Computed values

Ta<sub>7</sub>Mo [R-3m], uniaxial ε_[1-100] = +3.6%, ε<sub>⊥</sub> = 0
functional: DFT (LDA)
density of electronic states g(E) within roughly 0.2 eV on either side of the Fermi level: 1.238 states/eV per atom

Ti<sub>2</sub>Ni<sub>4</sub>ZnAl [P-3m1], uniaxial ε_[1-100] = -3.6%, ε<sub>⊥</sub> = 0
functional: DFT-r2SCAN
density of electronic states g(E) within roughly 0.2 eV on either side of the Fermi level: 0.720 states/eV per atom
strain energy: 14.96 meV per atom
σ (uniaxial, tension positive): -10.66 GPa

Hf<sub>2</sub>S<sub>2</sub>SeTe [P2<sub>1</sub>/m]
functional: AM05
remark: doubtful: it includes the strain energy of another functional's geometry
enthalpy of formation: -1.38 eV/atom

Xe (xenon) [P6<sub>3</sub>/mmc], under an applied pressure of 2 GPa
functional: SG4
calculated band gap: 6.28 eV
experimental value: Xe (solid, Fm-3m) at ambient pressure: band gap 9.3 eV (55 K)

thortveitite-type scandium pyrogermanate
functional: DFT-HSE06
minimum first-shell distance around Sc: 2.079 Å
distance from scandium to the furthest atom in its first coordination sphere: 2.186 Å

CoWS2Se2 [P-3m1]
functional: RPA@r2SCAN
enthalpy of formation: -0.36 eV/atom

Zr<sub>2</sub>CrAg [P4/mmm]
functional: vdW-DF-cx
calculated band gap: 0.00 eV

Co<sub>3</sub>GeTe<sub>4</sub> [I-42m], ferromagnetic
functional: DFT-PBEsol
net spin moment: 0.07 μ_B/atom

C<sub>22</sub>H<sub>24</sub>O<sub>4</sub> [P-1]
functional: DD-r2SCANH
calculated band gap: 5.16 eV

Sr<sub>2</sub>SnO<sub>4</sub> (strontium orthostannate) [P4<sub>2</sub>/ncm], uniaxially strained by -1% along [001]
functional: DFT-HSE06
calculated band gap: 4.64 eV
experimental value: unstrained Sr2SnO4 (Cmce): optical gap 4.6 eV (roughly, at an unstated temperature, by optical absorption)

Ti<sub>4</sub>GaC<sub>2</sub>Se [P-6m2]
functional: AM05
density of electronic states g(E) within roughly 0.2 eV on either side of the Fermi level: 0.273 states/eV per atom

In4Al2N5As [P3m1]
functional: DFT-HSE06
calculated band gap: 0.00 eV

FePdNi [Ama2]
functional: EAM (force field)
remark: doubtful: it relaxed to a cell whose proportions differ from the given one's by over 8%
average volume per atom: 12.6 Å3/atom

Bi<sub>2</sub>O<sub>2</sub>Se (bismuth oxyselenide) [I4/mmm], +0.75% [001]/[100] shear strain
functional: vdW-DF2
remark: doubtful: the gap is so narrow that the bands may be inverted
electron band mass: 0.16 m_0
experimental value: unstrained Bi2O2Se (I4/mmm): electron mass 0.37 m_e (along c)

Cs<sub>2</sub>ScI<sub>5</sub> [P4/mmm], uniaxially strained by -0.75% along [001]
functional: DFT-PBEsol
strain energy: 0.305 meV per atom
σ (uniaxial, tension positive): -0.257 GPa

CoNi [P4/nmm]
functional: DFT-PBEsol
ρ<sub>calc</sub>: 9.425 g cm⁻³
average distance from each atom to its closest neighbor: 2.441 Å
lattice parameter a: 2.444 Å
c: 6.942 Å
average Ni-site bond length (12 nearest neighbors): 2.452 Å

MnIrO<sub>4</sub> [Pmc2<sub>1</sub>]
functional: r2SCAN+D3(BJ)
remark: doubtful
density of electronic states g(E) within roughly 0.4 eV on either side of the Fermi level: 0.367 states/eV per atom
largest atomic spin magnetic moment: 3.057 Bohr magnetons

NiSi [C2/m], on the lattice of NiGe
functional: DFT-PBEsol
density of electronic states g(E) within roughly 0.2 eV on either side of the Fermi level: 0.384 states/eV per atom

TiNi<sub>2</sub>Si<sub>6</sub> [P-3m1]
functional: DFT-PBEsol
average volume per atom: 14.0 Å3/atom

NbRhCoCu [F-43m]
functional: MACE-MPA-0 (machine-learned potential)
elastic stiffness coefficient c<sub>11</sub>: 215.0 GPa
elastic stiffness coefficient c<sub>12</sub>: 219.7 GPa
elastic stiffness coefficient c<sub>44</sub>: 126.1 GPa

Cu<sub>3</sub>BiS<sub>4</sub> [P-43m]
functional: MACE-MPA-0 (machine-learned potential)
G<sub>Hill</sub>: 11.99 GPa
isotropic Young's modulus in the Voigt–Reuss–Hill (VRH) scheme: 33.68 GPa
elastic stiffness coefficient c<sub>11</sub>: 69.60 GPa
elastic stiffness coefficient c<sub>12</sub>: 53.09 GPa
elastic stiffness coefficient c<sub>44</sub>: 15.40 GPa
Hill-averaged Poisson ratio: 0.404

MoPtGa [Cmmm], uniaxially strained by +2% along [100]
functional: DFT-PBEsol
density of electronic states g(E) within roughly 0.2 eV on either side of the Fermi level: 0.654 states/eV per atom
strain energy: 1.531 meV per atom
σ (uniaxial, tension positive): 1.097 GPa

LaPdCuZn [R3m], biaxial ε<sub>∥</sub> = -1%, (0001) plane
functional: mBEEF
density of electronic states g(E) within roughly 0.2 eV on either side of the Fermi level: 0.573 states/eV per atom
mean magnitude of the group velocity on the Fermi surface: 5.239 10⁵ m/s

Sc3CrN [Pm-3m]
functional: DFT-HSE06
remark: not the ground state
enthalpy of formation: -0.82 eV/atom